First-principles data

formula	symmetry	method	remark	result	experiment
Ta4WRu	P4/mmm	PBEsol	-	density of states within about 0.4 eV of the Fermi level 0.571 states/eV per atom	-
V6PtCd	Pm-3	WC	-	density of states within about 0.2 eV of the Fermi level 1.423 states/eV per atom	-
Lu2C3N6	R32	PET-MAD-S 1.6 (machine-learned potential)	-	volume 15.3 Å³/atom	volume = 15.16 Å³/atom (293 K, diffraction)
SbPO4	Cmcm	LDA	-	lowest optical phonon at the zone centre (negative if imaginary) -34.62 cm⁻¹	-
Au2Bi2O2SSe	P4mm	r2SCAN	-	electron effective mass 0.26 m_e	-
TiTa2Nb3N6	P3m1	r2SCAN+D3(BJ)	-	volume 10.5 Å³/atom	-
ZnTi2Mo	P4/mmm	WC	-	volume 15.3 Å³/atom	-
Ca2LaSi6	P6/mmm	HSE06	doubtful: it includes the strain energy of another functional's geometry	formation energy -0.38 eV/atom	-